Computed values

r2SCAN predicts that LiRh2Mg (Fm-3m) (remark: without LO-TO splitting) has a highest optical phonon frequency at Γ of 412 cm^-1.
SevenNet-l3i5 (machine-learned potential) predicts that FeCuN (P4/nmm) (at 4 GPa) (remark: without LO-TO splitting) has a highest optical phonon frequency at Γ of 658 cm^-1.
r2SCAN predicts that SiO2 (P21/c) (-1.5% biaxial strain in the (100) plane) (remark: without LO-TO splitting) has a highest optical phonon frequency at Γ of 1221 cm^-1. In the lab, unstrained SiO2 (rutile (stishovite), P42/mnm) shows a highest zone-centre phonon of 967 cm⁻¹ (Raman scattering).
PBEsol predicts that InGa6P7 (R3m) (biaxial ε_∥ = +1%, (0001) plane) (remark: without LO-TO splitting) has a highest optical phonon frequency at Γ of 381 cm^-1.
HSE06 gives MgZnSeS (P1) (on the lattice of MgCdSeS) (remark: without LO-TO splitting) a highest optical phonon frequency at Γ of 303 cm^-1.
r2SCAN gives Ca4H6BrCl (C2/m) (biaxial ε_∥ = +1.5%, (010) plane) (remark: without LO-TO splitting) a highest optical phonon frequency at Γ of 1145 cm^-1.
rVV10 predicts that Ti3S2Se4 (P3m1) (remark: without LO-TO splitting) has a highest optical phonon frequency at Γ of 339 cm^-1.
PET-OMat-S (machine-learned potential) gives Ta3Ge2Sn (P3m1) (remark: without LO-TO splitting) a highest optical phonon frequency at Γ of 216 cm^-1.